Computed values

Within r2SCAN, AcIn5 (P6/mmm) is found to have a net moment of 0.00 μB/atom.
Within r2SCAN, from the Fermi surface, rhombohedral Ni3PtGa4 (R3, no. 146) is found to have a mean plasma frequency of 3.10 eV.
Cu2SiSe3 (Cc) (gap: own, wavelength: 589, thickness: 500) was studied in r2SCAN with independent particles and r2SCANh's gap, where its spread of the onset of absorption between polarisations equals 0.18 eV, its absorption coefficient at 589 nm equals 11.15 per μm, its limiting solar efficiency of a film 500 nm thick equals 30.2 % and its electronic permittivity by independent particles equals 8.87.
rhombohedral Lu6WO12 (R-3, no. 148) was studied in HSE06, where its calculated least direct gap equals 4.59 eV, its calculated band gap with spin-orbit coupling equals 4.40 eV, its density equals 9.68 g/cm³ and its energy above competing phases equals -8 meV/atom.
Within r2SCAN+U, HfV2O6 (P42/mnm) is found to have a density of 6.49 g/cm³ and an energy above competing phases of 47 meV/atom.
Within r2SCAN, static, by perturbation theory, tetragonal ordered BiOBr0.5Cl0.5 (P4mm, no. 99) is found to have a largest static d for like polarisations of 10.43 pm/V and a powder-averaged static d of 4.90 pm/V.
Within r2SCAN, Hf3ZrN2 (Pm) is found to have a phonon-limited resistivity at 300 K along the best direction in r2SCAN of 18.93 μΩ cm, a ratio of the highest to the lowest resistivity by direction in r2SCAN of 2.61, a phonon-limited resistivity at 77 K by Ziman's formula in r2SCAN of 3.95 μΩ cm, a rise of the phonon-limited resistivity with temperature at 300 K in r2SCAN of 0.406 % per K, a Drude lifetime of the electrons at 300 K of 10.47 fs and a plasma energy in r2SCAN of 3.88 eV.
triclinic Cu2ZnSiTeSe3 (P1, no. 1) was studied in r2SCANh, where its calculated band gap equals 1.73 eV.
delafossite AuAlO2 (R-3m, no. 166) was studied in HSE06, with r2SCAN's spin-orbit correction, where its calculated band gap in the photodiode equals 1.77 eV.
monoclinic iron(III) titanate (C2/c, no. 15) was studied in r2SCAN, where its volume equals 10.4 Å³/atom. When it is measured, the volume is 10.43 Å³/atom (diffraction).
Within HSE06, triclinic Sr3Ru2O9 (P-1, no. 2) is found to have a calculated band gap of 1.77 eV.
Within strained cells' levels (r2SCAN, without spin-orbit coupling), orthorhombic phosphorus nitride imide (P2_12_12_1, no. 19) is found to have a holes' deformation potential of 1.0 eV.
Within Meep, on r2SCAN, Hf2PtCu (Fm-3m) is found to have a wire-grid extinction ratio at 248 nm of 36.5 dB and a wire-grid transmittance at 248 nm of 43 %.
monoclinic gallia was studied in r2SCAN, where its lattice thermal conductivity along a at 300 K by the Boltzmann equation in r2SCAN equals 13.49 W/(m K), its lattice thermal conductivity along b at 300 K by the Boltzmann equation in r2SCAN equals 22.24 W/(m K), its lattice thermal conductivity along c at 300 K by the Boltzmann equation in r2SCAN equals 16.49 W/(m K), its free path beyond which half of the heat is carried at 300 K by the Boltzmann equation in r2SCAN equals 72.5 nm, its mean lattice thermal conductivity with one isotope of each element at 300 K by the Boltzmann equation in r2SCAN equals 17.67 W/(m K) and its share of the heat-carrying phonons' scattering that is by four-phonon collisions at 300 K by the Boltzmann equation in r2SCAN equals 4.9 %. In the lab, it shows a thermal conductivity of 21 W/(m K) (β).
BaGe4O9 (P321) was studied in r2SCAN, where its free path beyond which half of the heat is carried at 300 K by the Boltzmann equation in r2SCAN equals 28.7 nm and its share of the heat-carrying phonons' scattering that is by four-phonon collisions at 300 K by the Boltzmann equation in r2SCAN equals 6.9 %.
tetragonal HoNiIn5 (113) (P4/mmm, no. 123) (no spin) was studied in r2SCAN+rVV10, where its work function equals 4.08 eV.
hexagonal Zr3Cu4Ge2 (P-62m, no. 189) was studied in r2SCAN, where its net moment equals 0.00 μB/atom.
Within strained cells' stresses (r2SCAN+rVV10), monoclinic CsAgTe3 (C2/c, no. 15) is found to have a longitudinal modulus, as AMSET was given it of 27 GPa.
Within a fit to the RPA's screening (on r2SCAN's bands), chalcopyrite BeGeAs2 is found to have an inverse range of the screening of 1.23 Å⁻¹.
antifluorite dilithium selenide (Fm-3m, no. 225) was studied in Meep, on r2SCAN with the gap of HSE06, where its wire-grid extinction ratio at 193 nm equals 36.5 dB and its wire-grid transmittance at 193 nm equals 17 %.
orthorhombic SnSb2O5 (Pnma, no. 62) was studied in r2SCAN+rVV10, where its energy of formation equals -1.45 eV/atom.
triclinic Al2SnO5 (P-1, no. 2) was studied in DD-RSH-CAM with spin-orbit coupling, where its calculated band gap equals 5.98 eV.
tetragonal Sr2SbCl (I4_1/amd, no. 141) was studied in HSE06, where its calculated least direct gap equals 1.51 eV.
Within r2SCAN+rVV10, Na2Cu2HfS4 (C2/m) is found to have a volume of 18.0 Å³/atom.